{"formula": "IrRuGeSi", "sg": "Pmn21", "xc": "DFT-PBEsol", "mass density [g/cm³]": 11.61, "⟨dNN⟩ [Å]": 2.454, "lattice parameter a [Å]": 3.006, "length of lattice vector b [Å]": 5.815, "c-axis length [Å]": 6.447, "average distance from the Ru site to its 10 nearest neighbors [Å]": 2.678}
{"formula": "Mo2TiN3", "sg": "P-3m1", "case": "at 1.5 GPa", "xc": "DFT-PBEsol", "N(E) within ~0.2 eV of EF [states/eV per atom]": 0.494}
{"formula": "Mo1 S2 Se2 W1", "sg": "P3m1, trigonal", "xc": "PBE+D3(BJ)", "lowest zone-center optical phonon frequency (negative if imaginary) [cm⁻¹]": 31.21}
{"formula": "Al1 As4 Ga1 In2", "sg": "Cm, monoclinic", "xc": "r2SCAN+D3(BJ)", "remark": "doubtful: it includes the strain energy of another functional's geometry", "ΔEf [eV atom⁻¹]": -0.4}
{"formula": "Se5 Te1 Zn6", "sg": "P3m1, trigonal", "xc": "revPBE", "harmonic average of the effective mass of holes over crystal directions [m_e]": 0.294}
{"formula": "InGaAl2N4", "sg": "P-42m", "xc": "rVV10", "calculated lowest direct bandgap [eV]": 1.622}
{"formula": "C1 Hf4 N3", "sg": "I4/mmm, tetragonal", "case": "under an applied pressure of 16 GPa", "xc": "LAK", "N(E) within ~0.2 eV of EF [states/eV per atom]": 0.230}
{"formula": "Pb2AlBiO6", "sg": "P4/mmm", "xc": "MACE-MPA-0 (machine-learned potential)", "lowest zone-center optical phonon frequency (negative if imaginary) [cm⁻¹]": -124.4}
{"formula": "CuO (cupric oxide)", "sg": "P42/mmc, tetragonal", "case": "uniaxially strained by -1% along [100]", "xc": "DFT-PBE", "N(E) within ~0.2 eV of EF [states/eV per atom]": 0.565, "mean Fermi speed [10⁵ m/s]": 2.911, "strain energy per atom [meV atom⁻¹]": 0.716, "uniaxial stress σ (positive in tension) [GPa]": -1.522}
{"formula": "Cd1 Sc1 Si1", "sg": "P-6m2, hexagonal", "xc": "DFT-r2SCAN", "bulk modulus B0 [GPa]": 81}
{"formula": "alpha-molybdenum disilicide", "sg": "I4/mmm, tetragonal", "xc": "DFT-PBEsol", "transverse sound velocity vt of the polycrystalline aggregate [km s⁻¹]": 5.471, "Debye characteristic temperature from elastic data [K]": 756.5, "expt.": "Debye temperature = 759 K (single crystal, from elastic constants, from pulse-echo elastic constants at room temperature)"}
{"formula": "Si2GeO6", "sg": "C222", "case": "-2% biaxial strain in the (010) plane", "xc": "mBJ", "remark": "doubtful", "harmonic average of the effective mass of holes over crystal directions [m_e]": 3.760}
{"formula": "H4 Hf1 V2", "sg": "I41/a, tetragonal", "case": "-1% (001) biaxial strain", "xc": "DFT-PBE", "atomic volume [Å3/atom]": 8}
{"formula": "Al1 Mn1 Rh1 Ta1", "sg": "F-43m, cubic", "case": "cell parameters taken from TaMnCoAl", "xc": "DFT-PBE", "remark": "doubtful: the gap is so narrow that the bands may be crossed or inverted", "calculated lowest direct bandgap [eV]": 0.357}
{"formula": "Pt2GaSb", "sg": "Pmn21", "xc": "PET-MAD-S 1.6 (machine-learned potential)", "atomic volume [Å3/atom]": 18}
{"formula": "Li2Co3TaO8", "sg": "R-3m", "xc": "DFT-PBE", "remark": "doubtful", "mean electronic dielectric constant ε∞": 7.855, "orientationally averaged refractive index in the long-wavelength limit": 2.803}